| Crystal | Symmetry | Case | lab value | Functional | Remark | Calculated energy gap [eV] |
|---|---|---|---|---|---|---|
| zirconium(IV) oxide | - | (100)-oriented film, about 8 Å thick | - | PBE | - | 3.57 |
| CoPtGeSi | Pmn21 | - | - | PBE | - | 0.00 |
| strontium dichloride | Pnnm | - | SrCl2 (Fm-3m): band gap = 7.5 eV | PBEsol | - | 5.27 |
| CsLiTeO4 | I-4 | - | - | HSE06@PBE | - | 4.66 |
| Hf2SnS5O | - | sheet | - | HSE06@PBE | - | 2.15 |
| manganese monoboride | - | (001)-oriented film, about 8 Å thick | - | PBE | - | 0.00 |
| ScAlN2 | P4/mmm | (110) surface, 6.4 Å film | - | HSE06 | - | 2.28 |
| SrSnS2 | P21/c | (010) surface, 11.7 Å film | - | PBEsol | - | 1.38 |
| YSc3InN5 | I4mm | - | - | PBEsol | doubtful: the gap is so narrow that the bands may be crossed or inverted | 0.10 |
| InGa2P2As | Imm2 | (010) surface, 6.0 Å film | - | PBEsol | - | 0.00 |
| Mg3SSeTe | P3m1 | (11-20) surface, 6.4 Å film | - | HSE06@PBE | - | 3.15 |
| PtNiSi | P3m1 | (11-20) surface, 3.9 Å film | bulk PtNiSi (P-62m): band gap = 0 eV (metallic, no gap) | PBE | - | 0.00 |
| ordered Mg0.75Zn0.25O | P4/mmm | (110) surface, 8.5 Å film | - | PBEsol | - | 2.42 |
| α-tin(II) oxide | P4/nmm | two-dimensional structure, 3 layers | SnO (P4/nmm): optical gap = 4.2 eV (nanostructure, 1 layer, electron energy-loss onset) | PBE+D3(BJ) | - | 0.44 |
| Ti3SnO8 | P3m1 | - | - | HSE06 | - | 5.12 |
| molybdic anhydride | P4/nmm | - | MoO3 (α): band gap = 3.0 eV (approximate, reported values vary from 2.7 to 3.2 eV) | r2SCAN | doubtful: the gap is so narrow that the bands may be crossed or inverted | 0.13 |
| PdAu | R-3m | (11-20) surface, 10.1 Å film | - | PBEsol | - | 0.00 |
| ordered AlAs0.5Sb0.5 | R3m | (11-20) surface, 10.6 Å film | - | PBE | - | 0.57 |
| AlBNP | P3m1 | (11-20) surface, 11.1 Å film | - | HSE06@PBE | - | 2.32 |
| Ga3ScAl2N6 | P31m | - | - | PBE | - | 2.86 |
| Al2Ti | Fm-3m | (111) surface, 7.1 Å film | - | vdW-DF-cx | - | 0.00 |
| o-hafnium(IV) oxide | Pca21 | - | HfO2 (phase not stated): band gap = 5.9 eV | PBE | - | 4.37 |
| plumbous bromide | P-3m1 | two-dimensional structure, 3 layers | bulk PbBr2 (Pnma): band gap = 4.23 eV (from exciton spectrum) | PBE | - | 2.57 |
| CuNi3I8 | C2/m | two-dimensional structure, 2 layers | - | LDA | - | 0.00 |